First-principles data

At the PBE+D3 level, yttrium tritelluride (No. 63) shows an energy of formation of -1.0 eV/atom.
At the HSE06 level, Cd2Re2O7 (No. 227) shows an energy of formation of -1.3 eV/atom.
In the lab, NiCr2O4 (Fd-3m) shows a formation enthalpy of -1375.7 kJ/mol (cubic, 298 K). At the PBE0 level, spinel nickel chromite (No. 227) shows an energy of formation of -2.1 eV/atom.
In experiments on HfMo2 (Fd-3m), the formation enthalpy is -19.2 kJ/mol (powder, high-temperature direct synthesis calorimetry). At the LAK level, MgCu2-type HfMo2 shows an energy of formation of -0.2 eV/atom.
According to RPBE, Ba3Bi2TeO9 (No. 165) has an energy of formation of -1.7 eV/atom.
Experiment gives ScRh3 (Pm-3m) a formation enthalpy of -0.5358 eV/atom (powder, direct synthesis calorimetry). According to r²SCAN+D3, L12 ScRh3 has an energy of formation of -0.7 eV/atom.
According to r²SCAN+D4, Dy4GaSbS9 (No. 41) has an energy of formation of -1.8 eV/atom.
In the lab, Mn2B (I4/mcm) shows a formation enthalpy of -0.316 eV/atom (tetragonal, 298 K). According to vdW-DF-cx, tetragonal Mn2B (I4/mcm) has an energy of formation of -0.5 eV/atom.
At the HSE06 level, TlTaS3 (No. 62) shows an energy of formation of -0.9 eV/atom.
At the BEEF-vdW level, Cd4As2Br3 (No. 205) shows an energy of formation of -0.5 eV/atom.
In the lab, Zr2Co (I4/mcm) shows a formation enthalpy of -79.3 kJ/mol, or -0.274 eV per atom (by direct synthesis calorimetry). According to PBEsol, Zr2Co (No. 140) has an energy of formation of -0.3 eV/atom.
Experiment gives GaCl3 (C2/m) a formation enthalpy of -525 kJ/mol (298 K, thermochemical tables). According to vdW-DF2, gallium(III) chloride (No. 12) has an energy of formation of -1.2 eV/atom.
According to r²SCAN-L, orthorhombic CsPbBr3 (Pnma) has an energy of formation of -1.5 eV/atom.
At the B3LYP level, Ba3Dy2P4S16 (No. 60) shows an energy of formation of -1.3 eV/atom.
In the lab, La3Se4 (I-43d) shows a formation enthalpy of -1340 kJ/mol (298 K). At the r²SCAN0 level, Th3P4-type La3Se4 shows an energy of formation of -2.4 eV/atom.
According to PBE+D3, Ga4SnSe7 (No. 7) (remark: D3 may have made this false) has an energy of formation of -0.6 eV/atom.
In the lab, MgS (Fm-3m) shows a formation enthalpy of -84.39 kcal/mol, or -1.83 eV/atom (298 K). At the vdW-DF3-opt2 level, rock-salt magnesium sulphide shows an energy of formation of -1.6 eV/atom.
As measured, As2O5 (P212121) has a formation enthalpy of -924.9 kJ/mol (orthorhombic, 298.15 K). At the BEEF-vdW level, orthorhombic arsenic(V) oxide shows an energy of formation of -1.0 eV/atom.
Measurements on LiFePO4 (Pnma) find a formation enthalpy of -1616 kJ/mol (high-temperature drop calorimetry). According to r²SCAN+D3, LiFePO4 (Pnma) (remark: D3 may have made this false) has an energy of formation of -2.3 eV/atom.
According to PBEsol, defect pyrochlore silver antimonate has an energy of formation of -1.0 eV/atom.
According to BLYP, colquiriite-type lithium strontium aluminum fluoride has an energy of formation of -3.7 eV/atom.
At the r²SCAN+rVV10, corrected for spin-orbit coupling level, trirutile-type magnesium tantalate shows an energy of formation of -3.2 eV/atom.
At the PBE level, CsTa3O6(SeO3)2 (No. 164) shows an energy of formation of -2.1 eV/atom.
Experimentally, MnS (F-43m) has a formation enthalpy of -47.6 kcal/mol (β, sphalerite, 298 K). According to LDA, β-manganese(II) sulfide has an energy of formation of -0.4 eV/atom.